First-principles data

AgZnSbO4 (space group I-4), lattice fixed to that of AgZnAsO4 by DFT-HSE06 -> computed band gap 1.81 eV
Fe-Al-Sn compound FeAlSn (space group I4mm), biaxially strained by +1.5% in the (001) plane by LAK -> density of states within about 0.2 eV of the Fermi level 0.521 states/eV per atom, mean Fermi velocity 6.132 10⁵ m/s, spin polarisation near the Fermi level -23.18 %, largest spin moment on one atom 2.699 μB
C7H8N4Se (space group P2_1) by HSE06+D3(BJ) -> energy of formation -0.02 eV/atom
ruthenium aluminum phosphide Ru6Al5P (space group Immm) by PET-OMat-S (machine-learned potential) -> bulk modulus 210 GPa
rubidium tungsten oxide Rb4WO5 (space group I4), lattice fixed to that of Cs4WO5 by DFT-r2SCAN -> computed smallest direct gap 2.661 eV
lithium chromium selenide LiCrSe2 (space group R-3m) by DFT-PBEsol -> elastic constant C44 27.17 GPa, largest spin moment on one atom 2.953 μB, Poisson's ratio (Hill average) 0.251, longitudinal speed of sound in a polycrystal 4.448 km/s, transverse speed of sound in a polycrystal 2.563 km/s, elastic Debye temperature 324.2 K
Sc-Ir-Zn compound Sc3IrZn2 (space group I4/mmm), biaxially strained by +1% in the (001) plane by DFT-PBEsol -> volume 17.4 Å³/atom
Pt-Ni-Al compound Pt2NiAl3 (space group P-4m2), under an applied pressure of 12 GPa by DFT-PBEsol -> computed band gap 0.00 eV
SrSbS4 (space group P-1), biaxially strained by +3% in the (001) plane by MACE-MPA-0 (machine-learned potential) -> energy relative to the unstrained cell 3.190 meV/atom, mean in-plane stress, positive in tension 0.608 GPa
MgHg2STe2 (space group P3m1) by SG4 -> computed band gap 0.00 eV
H4FeO2Br2 (space group C2/m), up-up-down-down magnetic structure by MVS -> largest spin moment on one atom 3.636 μB
Y-Cu-Al compound Y3Cu4Al2 (space group C2/m) by DFT-r2SCAN -> mean distance from the Cu site to its 3 nearest neighbours 2.539 Å
Zr-Zn-In-Ga compound Zr8Zn4InGa3 (space group Immm), biaxially strained by -4.5% in the (010) plane by PET-OMAD-S (machine-learned potential) -> volume 17.6 Å³/atom
C3H6N8 (space group P-1), at 1 GPa by r2SCAN+D3(BJ) -> volume 8.0 Å³/atom; vs lab value: C3H6N8 (P-1) at ambient pressure: volume 8.57 Å³/atom (150 K, diffraction)
Ca2SnSiP4 (space group I-4) by DFT-HSE06 -> computed smallest direct gap 2.573 eV, hole mass (harmonic mean over directions) 0.440 m_e
CsFeO6I (space group P312), at 5 GPa by DFT-PBEsol -> net moment 0.22 μB/atom
Hg2Be4SeTe5 (space group P3m1) by DFT-HSE06 -> computed band gap 0.78 eV
Ti-W-Al compound TiW5Al2 (space group P-4m2) by vdW-DF2 -> density of states within about 0.2 eV of the Fermi level 0.507 states/eV per atom
barium lead aluminum oxide BaPbAl4O8 (space group Pm) by DFT-PBEsol -> energy of formation -2.84 eV/atom
lutetium nickel silicide LuNiSi (space group I4_1md) by MACE-MPA-0 (machine-learned potential) -> energy of formation -0.79 eV/atom
alpha-lead dioxide, uniaxially strained by -1.6% along [001] by PET-OMAD-S (machine-learned potential) -> energy relative to the unstrained cell 1.322 meV/atom, uniaxial stress, positive in tension -1.932 GPa
CuGeOS (space group P4/nmm) by DFT-HSE06 -> computed band gap 0.00 eV
Ac2SeTeCl2 (space group P-3m1) by DFT-r2SCAN -> energy of formation -2.30 eV/atom
AlB2N2P (space group Imm2) by LDA+SOC -> density of states within about 0.2 eV of the Fermi level 0.126 states/eV per atom